Computed values

silver mercury aluminum selenide AgHg2AlSe4 [I-42m, No. 121] by perturbation theory (r2SCAN) -> electronic permittivity, as AMSET was given it 9.0
monoclinic As2Se3 [P21/c] by a photodiode's simulation (drift-diffusion, with HSE06's gap and AMSET on r2SCAN's bands) -> photodiode bandwidth 2.12 GHz, bandwidth-efficiency product 2.12 GHz, saturation current density 140.3 A/cm², quantum efficiency at 355 nm 100 %
wurtzite ZnSe by DD-RSH-CAM with spin-orbit coupling -> theoretical band gap 3.02 eV; vs expt.: band gap = 2.8 eV (wurtzite, 0 K, direct)
KLiP2O6 [C2/c] by DFT-r2SCAN -> volume 14.0 Å³/atom; vs expt.: volume = 14.09 Å³/atom (diffraction)
Sc4Ni2InSi4 [C2/m] by linear response in r2SCAN -> electron-phonon coupling λ in r2SCAN, with any correction for spin-orbit coupling 0.23
PtGe2 [Fm-3m] by DFT-r2SCAN -> bulk modulus 130 GPa
NaBa2LaTi4O12 [I4/mmm, No. 139] by DFT-r2SCAN -> density 5.58 g/cm³, energy above competing phases 24 meV/atom, cohesive energy 6.44 eV/atom
MgZn2O3 [Cmc21] by DFT-HSE06 -> theoretical band gap 3.43 eV; vs expt.: MgZn2O3 (alloy, P63mc): band gap = 3.99 eV (film, optical transmission)
silver aluminum chromium selenide AgAlCr4Se8 [F-43m, No. 216] by DFT-r2SCAN -> shear modulus 31 GPa, Young's modulus 81 GPa
Mg2ZrN2 [P-3m1] by optB86b-vdW -> theoretical band gap 0.00 eV
Y8Ge5Sb [I-4, No. 82] by DFT-r2SCAN -> density 5.61 g/cm³, energy above competing phases 19 meV/atom, cohesive energy 4.95 eV/atom, states at Fermi level 0.57 per eV per atom
Mn5C2 [C2/c], no spin by DFT-r2SCAN -> volume 8.8 Å³/atom; vs expt.: Mn5C2 (C2/c): volume = 9.66 Å³/atom (298 K, diffraction)
ZrTa2Al4 [I4/mmm] by DFT-r2SCAN -> volume 17.4 Å³/atom
Ag4HgGe2S7 [Cc] by r2SCAN with the gap of HSE06, with independent particles -> highest principal refractive index at 1550 nm 2.65
InGa2Sb3 [Cc], (101) surface by r2SCAN+rVV10 -> surface energy 0.63 J/m2
K3As [P63/mmc] by perturbation theory (r2SCAN) -> electronic permittivity, as AMSET was given it 6.2